{"compound": "Cd₂ZnS₂Se", "space_group": "P3m1, no. 156", "system": "(0001) plane strained biaxially by +2.25%", "method": "HSE06@PBE", "computed band gap [eV]": 1.7}
{"compound": "RhNi₅Al₆", "space_group": "P4/mmm, no. 123", "method": "LDA", "computed band gap [eV]": 0.0}
{"compound": "In₂AlSb₃", "space_group": "C222₁, no. 20", "method": "LDA", "computed band gap [eV]": 0.3}
{"compound": "ordered Zr₀.₈Hf₀.₂Se₂", "space_group": "Immm, no. 71", "method": "HSE06", "computed band gap [eV]": 0.0}
{"compound": "Co2OS", "space_group": "P-6m2", "method": "BLYP", "computed band gap [eV]": 0.0}
{"compound": "Ba₂ZrTiO₆", "space_group": "Amm2, no. 38", "system": "(001)-plane biaxial strain: +3%, cell clamped out of plane", "method": "PBEsol", "computed band gap [eV]": 2.7, "observed": "unstrained Ba2ZrTiO6 (alloy, Pm-3m): band gap 3.3 eV (diffuse reflectance)"}
{"compound": "CuBeAs", "space_group": "P63/mmc", "method": "PBE", "computed band gap [eV]": 0.0}
{"compound": "WMo₃S₄Se₄", "space_group": "Pm, no. 6", "method": "PBE", "computed band gap [eV]": 0.7}
{"compound": "WMo₂C₃", "space_group": "P-6m2, no. 187", "method": "r2SCAN", "computed band gap [eV]": 0.0}
{"compound": "SrCaSn₂O₆", "space_group": "Imm2, no. 44", "method": "PBE0@PBE", "computed band gap [eV]": 4.7}
{"compound": "Be₄ReGa", "space_group": "F-43m, no. 216", "system": "+1% uniaxial deformation along [111]", "method": "PBE", "computed band gap [eV]": 0.0}
{"compound": "CuGaTe₂", "space_group": "P4/mmm, no. 123", "method": "HSE06", "computed band gap [eV]": 0.0, "observed": "CuGaTe2 (I-42d): band gap 1.2 eV"}
{"compound": "ordered Mg₀.₆Zn₀.₄O", "space_group": "R-3m, no. 166", "system": "+3% uniaxial deformation along [0001]", "method": "LDA", "computed band gap [eV]": 1.9}
{"compound": "La₂GaAlO₆", "space_group": "C2/m, no. 12", "system": "(001) plane strained biaxially by -0.5%", "method": "LDA", "computed band gap [eV]": 3.8}
{"compound": "K₂TaNbO₆", "space_group": "P4/mmm, no. 123", "system": "(001) plane strained biaxially by +2%", "method": "revPBE", "computed band gap [eV]": 1.6, "observed": "unstrained KTa0.5Nb0.5O3 (alloy): band gap 3.6 eV"}
{"compound": "HfSn₃O₈", "space_group": "C222, no. 21", "method": "PBE0@PBE", "computed band gap [eV]": 5.0}